DFT results

compound  space group  system  theory  result  observed
Ru3Ag  P4/mmm  -  PBEsol  lattice parameter a 2.688 Å; lattice parameter c 7.851 Å; ρ_calc 12.04 g/cm³; average nearest-neighbor distance 2.643 Å  -
fluorite-type PtGa2  -  pressure: 6 GPa  PBEsol  lattice parameter a 5.842 Å; ρ_calc 11.14 g/cm³; average nearest-neighbor distance 2.530 Å; shortest bond length from Ga to its first coordination sphere 2.530 Å; first-shell Ga bond distance (max.) 2.530 Å; dilatation ΔV/V -4.006 %  PtGa2 (fluorite, Fm-3m) at ambient pressure: a = 5.92 Å (298 K)
B2 BeRh  -  -  PBEsol  lattice parameter a 2.754 Å; ρ_calc 8.902 g/cm³; average nearest-neighbor distance 2.385 Å; Be–neighbour distance averaged over the 8 closest atoms 2.385 Å  a = 2.74 Å (B2), density 9.036 g/cm³ (X-ray density)
villiaumite (sodium fluoride)  -  -  PBEsol  lattice parameter a 4.646 Å; ρ_calc 2.782 g/cm³; average nearest-neighbor distance 2.323 Å  a = 4.634 Å (powder, X-ray diffraction), density 2.79 g/cm³ (cubic, single crystal, 298 K)
gallium monoarsenide (GaAs)  -  +3% (111) biaxial strain  PBEsol  lattice parameter a 5.778 Å; ρ_calc 4.987 g/cm³; average nearest-neighbor distance 2.468 Å; shortest bond length from Ga to its first coordination sphere 2.468 Å; first-shell Ga bond distance (max.) 2.513 Å; εzz (z normal to the (111) plane) -1.422 %  unstrained GaAs (F-43m): a = 5.653 Å (300 K, bulk), density 5.3169 g/cm³ (single crystal, 298 K)
cubic CsO4Cl  F-43m  -  r2SCAN  lattice parameter a 7.865 Å; ρ_calc 3.172 g/cm³; average nearest-neighbor distance 1.760 Å  a = 7.97 Å (cubic KClO4 type, form stable above about 220 C); CsO4Cl (H0_2, Pnma): density 3.327 g/cm³
trigonal ScAlN2  #156  -3% (0001) biaxial strain  PBEsol  lattice parameter a 3.228 Å; lattice parameter c 5.297 Å; ρ_calc 3.473 g/cm³; average nearest-neighbor distance 1.927 Å; shortest bond length from Al to its first coordination sphere 1.883 Å; first-shell Al bond distance (max.) 1.943 Å  -
Heusler LiIrGa2  -  pressure: 6 GPa  PBEsol  lattice parameter a 5.939 Å; ρ_calc 10.74 g/cm³; average nearest-neighbor distance 2.572 Å; shortest bond length from Ga to its first coordination sphere 2.572 Å; first-shell Ga bond distance (max.) 2.572 Å; dilatation ΔV/V -3.804 %  LiIrGa2 (Fm-3m) at ambient pressure: a = 6.004 Å (diffraction)
magnesium monoxide (MgO)  -  pressure: 12 GPa  PBEsol  lattice parameter a 4.119 Å; ρ_calc 3.831 g/cm³; average nearest-neighbor distance 2.059 Å; shortest bond length from Mg to its first coordination sphere 2.059 Å; first-shell Mg bond distance (max.) 2.059 Å; dilatation ΔV/V -6.406 %  MgO (Fm-3m) at ambient pressure: a = 4.212 Å (powder, 298 K, fine-grained sample, X-ray camera); MgO (magnesia, Fm-3m) at ambient pressure: density 3.58 g/cm³
hexagonal close-packed metallic silver  -  -  PBEsol  lattice parameter a 2.871 Å; lattice parameter c 4.679 Å; ρ_calc 10.73 g/cm³; average nearest-neighbor distance 2.867 Å  a = 2.93, c = 4.79 Å (diffraction); Ag (cubic close-packed, Fm-3m): density 10.5 g/cm³
rocksalt calcium monotelluride  -  pressure: 4 GPa  PBEsol  lattice parameter a 6.126 Å; ρ_calc 4.845 g/cm³; average nearest-neighbor distance 3.063 Å; shortest bond length from Ca to its first coordination sphere 3.063 Å; first-shell Ca bond distance (max.) 3.063 Å; dilatation ΔV/V -7.963 %  CaTe (B1, Fm-3m) at ambient pressure: density 4.33 g/cm³; CaTe (rocksalt, Fm-3m) at ambient pressure: a = 6.345 Å
tetragonal Ti2HfCN2  #139  -  PBEsol  lattice parameter a 3.099 Å; lattice parameter c 12.93 Å; ρ_calc 8.404 g/cm³; average nearest-neighbor distance 2.108 Å  -